Simulation summary

Compound, Symmetry, System, Functional, Remark, Result, measured
CoRh3As4, #6, -, r2SCAN+rVV10, -, ΔE_f -0.4 eV per atom, -
NaScW2O8, #82, -, PBEsol, -, electron band mass 2.21 m0, -
PbSnSSe, P2/m, "+1.6% biaxial strain in the (010) plane, other dimensions held", MACE-MPA-0 (machine-learned potential), without LO-TO splitting, maximum zone-center phonon frequency (no LO-TO splitting) 191 cm^-1, -
CdZn4Se4Te, #160, -1.6% biaxial strain in the (11-20) plane, r²SCAN, -, unit-cell parameter a 4.078 Å; unit-cell parameter c 50.30 Å; mass density 5.540 g/cm^3; mean NN distance 2.474 Å; smallest first-neighbour distance of tellurium 2.603 Å; largest Te–ligand distance in the first coordination shell 2.724 Å, -
La2AuZnSi2, P-6m2, -, r²SCAN, -, mass density 7.123 g/cm^3; mean NN distance 2.739 Å; unit-cell parameter a 4.278 Å; unit-cell parameter c 8.771 Å; mean bond length between the Au site and its 3 nearest neighbours 2.470 Å, -
L21 YCu2In, -, -, PET-OMAD-S (machine-learned potential), -, V/N 17 Å³/atom, volume = 17.98 Å³/atom (diffraction)
LiZrNO, P-6m2, -, PBEsol, -, bulk elastic modulus 168 GPa, -
ScCu2Au2Sn, Imm2, -, r²SCAN, -, avg. distance from Au to its 6 NNs 2.684 Å, -